Calculated properties

* TiNi₂Si₂ (I4/mmm): WC density of states within about 0.2 eV of the Fermi level 0.770 states/eV per atom
* Cd2PbS2Te (P3m1), on the lattice of Cd2HgS2Te: PBEsol lowest optical phonon at the zone centre (negative if imaginary) -26.02 cm⁻¹
* In₂GeTe (I4̄2d), (001) in-plane biaxial strain of +0.8%: HISS calculated band gap 0.77 eV
* CdGaAlSSe3 (P1): HSE12 lowest optical phonon at the zone centre (negative if imaginary) 67.51 cm⁻¹
* ordered ZrIn₀.₅Al₀.₅ (P4/mmm): LDA lowest optical phonon at the zone centre (negative if imaginary) 104.4 cm⁻¹
* Mo2CrS2Se4 (P3m1), -1% biaxial strain in the (0001) plane: LDA (remark: not the ground state; doubtful) calculated band gap 0.00 eV
* Ga₆AlAsSb₆ (Imm2): HSE06 calculated band gap 0.89 eV
* TaAuCo (P63/mmc): PBEsol formation energy -0.05 eV per atom
* YTaSb (P4/nmm): PBEsol density of states within about 0.2 eV of the Fermi level 0.504 states/eV per atom, shear modulus (Hill average) 45.38 GPa, Young's modulus (Hill average) 120.4 GPa, elastic constant C11 149.5 GPa, elastic constant C12 135.1 GPa, elastic constant C13 68.02 GPa
* ordered MoS₁.₅Se₀.₅ (Imm2): r2SCAN density of states within about 0.4 eV of the Fermi level 0.515 states/eV per atom
* rutile stannic oxide (P4₂/mnm), (100) in-plane biaxial strain of -0.75%: PBEsol volume 12.2 Å³ per atom; vs expt.: unstrained SnO2 (P42/mnm): volume 11.97 Å³/atom (diffraction)
* SrYPb4 (I-4m2): MS-B86bl formation energy -0.27 eV per atom
* HfCoP (P6̄m2): HSE06 lowest optical phonon at the zone centre (negative if imaginary) 90.15 cm⁻¹
* MoAgGa₂ (P4/mmm): HSE06 lowest optical phonon at the zone centre (negative if imaginary) 125.5 cm⁻¹
* CuC₂NH₂Br (P1̄): HSE06+D3(BJ) calculated band gap 2.21 eV
* BaAg₂Si₂ (I4/mmm), (110) in-plane biaxial strain of +1%: r2SCAN calculated band gap 0.00 eV
* SrCaMgS₃ (C2/c), in the SrCaMgSe₃ lattice: HSE06 mean distance to the nearest neighbour 2.781 Å, mean distance from the S site to its 6 nearest neighbours 2.961 Å
* Ba2CaNbO6 (C2/m), -1.5% uniaxial strain along [100]: PBEsol volume 14.9 Å³ per atom
* NaAlP2Se3S3 (P1): r2SCAN+D3(BJ)-ATM volume 22.7 Å³ per atom
* IrPTe (Pca2₁): PET-MAD-S 1.6 (machine-learned potential) volume 18.7 Å³ per atom
* Bi₄Se₃O₄ (Amm2), (010) in-plane biaxial strain of -2.4%: mBJ calculated smallest direct gap 1.805 eV
* Mg₃BN₃ (magnesium boron nitride) (P4/mmm), -1.2% axial strain in the [001] direction: LDA energy relative to the unstrained cell 1.290 meV/atom, uniaxial stress, positive in tension -3.240 GPa
* CsInBr₂ (C2/c): r2SCAN lowest optical phonon at the zone centre (negative if imaginary) 23.80 cm⁻¹, mean electronic relative permittivity 3.453, long-wavelength refractive index (mean over directions) 1.858
* LiTeO3F (C2/m): MS-B86bl (remark: doubtful) hole mass (harmonic mean over directions) 4.662 m_e
* OsSi₄P₄ (P1), -3% axial strain in the [010] direction: r2SCAN volume 16.6 Å³ per atom
* Rb₃NaAuICl₂ (Pm), sheared by +2.25% between the [100] and [010] axes: HSE06 mean distance to the nearest neighbour 3.177 Å, shortest distance from Rb to its first shell of neighbours 3.235 Å, longest distance from Rb to its first shell of neighbours 3.710 Å
* InAl₃P₂As₂ (P4̄m2): GLLB-SC calculated smallest direct gap 2.376 eV
* Rb₂SrSnS₄ (I4̄2m): HSE06 calculated band gap 3.48 eV
* CoCN₂ (cobalt carbodiimide) (P6₃/mmc): PBEsol (remark: without LO-TO splitting) highest zone-center phonon 1935 cm⁻¹
* LiAlC₂O₆ (R3̄): PBEsol calculated smallest direct gap 5.276 eV
* Ba₄SrAu₂O₈ (I4/mmm): LDA volume 16.1 Å³ per atom
* CsCuS (Cmcm), +2.4% uniaxial strain along [010], other dimensions held: r2SCAN static dielectric constant 7.5